First-principles data

At the DFT (PBEsol) level, Nb3Co3Ge2Si (P-62m) (-1% biaxial strain in the (10-10) plane) shows a cell volume per atom of 13.4 Å^3/atom.

In the lab, SiO2 (P6222) shows a volume of 13.23 Å³/atom (diffraction). According to MS2, high quartz (silicon dioxide) has a cell volume per atom of 13.7 Å^3/atom.

In the lab, FeNi3 (Pm-3m) shows a volume of 11.14 Å³/atom (diffraction). At the DFT (PBEsol) level, L12 FeNi₃ (No. 221) shows a cell volume per atom of 10.6 Å^3/atom.

According to PBE+D3(BJ), AlB₃N₃As (No. 25) has a cell volume per atom of 17.5 Å^3/atom.

According to PBE+U, Eu5B4P6 (P4/mbm) has a cell volume per atom of 19.9 Å^3/atom.

At the PET-MAD-S 1.6+D3(BJ) (machine-learned potential) level, ScSbSe2Te (P2/m) shows a cell volume per atom of 27.4 Å^3/atom.

At the DFT (PBEsol) level, tin(IV) sulfide (No. 227) shows a cell volume per atom of 23.1 Å^3/atom.

In experiments on HfSiO4 (I41/amd), the volume is 10.73 Å³/atom (diffraction). According to PET-MAD-S 1.6+D3(BJ) (machine-learned potential), hafnium orthosilicate (No. 119) has a cell volume per atom of 11.2 Å^3/atom.

As measured, unstrained ZrCo2 (Fd-3m) has a volume of 13.89 Å³/atom (diffraction). According to DFT (PBEsol), ZrCo₂ (No. 227) ((001) plane strained biaxially by +1.5%) has a cell volume per atom of 13.4 Å^3/atom.

According to PW91, Cd₇S₆Se (No. 160) ((0001) plane strained biaxially by -1.5%) has a cell volume per atom of 26.4 Å^3/atom.

According to DFT (PBEsol), InAg7O4 (C2/m) (+1.5% biaxial strain in the (001) plane) has a cell volume per atom of 17.7 Å^3/atom.

At the PET-MAD-S 1.6 (machine-learned potential) level, SnBi₂Se₄ (No. 69) shows a cell volume per atom of 29.0 Å^3/atom.

At the SevenNet-l3i5 (machine-learned potential) level, B20 PtAl (P213) (at 9 GPa) shows a cell volume per atom of 14.2 Å^3/atom.

According to DFT-LDA, CoAl3 (Pm-3m) has a cell volume per atom of 12.9 Å^3/atom.

At the CHGNet 0.3.0 (machine-learned potential) level, CdMnTe₂ (No. 8) ((001) plane strained biaxially by -1.5%) shows a cell volume per atom of 33.9 Å^3/atom.

According to r2SCAN+rVV10, Si3C (P3m1) has a cell volume per atom of 14.6 Å^3/atom.